When orthorhombic YSc3InN5 (#44) is calculated with MACE-MPA-0 (machine-learned potential), the V/N is 12.5 A^3/atom.
We ran SevenNet-0 (machine-learned potential) on orthorhombic Sr2HfTiO6 (#25) and found that its V/N is 13.4 A^3/atom.
When Cu2O (Pn-3m) is measured, the volume is 12.96 Å³/atom (diffraction). When cuprite Cu2O is calculated with PBEsol, the V/N is 12.5 A^3/atom.
We ran PBEsol on rhombohedral PbFe2SnO6 (#146) (uniaxial [0001] strain of -0.8%) and found that its V/N is 11.8 A^3/atom.
When RhAgCu4 (Cm) is calculated with PET-OMat-S (machine-learned potential), the V/N is 13.3 A^3/atom.
When InN (P63mc) is measured, the volume is 15.39 Å³/atom (diffraction). We ran PBEsol on wurtzite InN (#186) and found that its V/N is 15.4 A^3/atom.
When RbK2Mn2F7 (I4/mmm) (+1% biaxial strain in the (001) plane) is calculated with PBE (remark: not the ground state), the V/N is 16.9 A^3/atom.
When Si (Ia-3) is measured, the volume is 18.26 Å³/atom (diffraction). We ran optB86b-vdW on Si (Ia-3) and found that its V/N is 18.4 A^3/atom.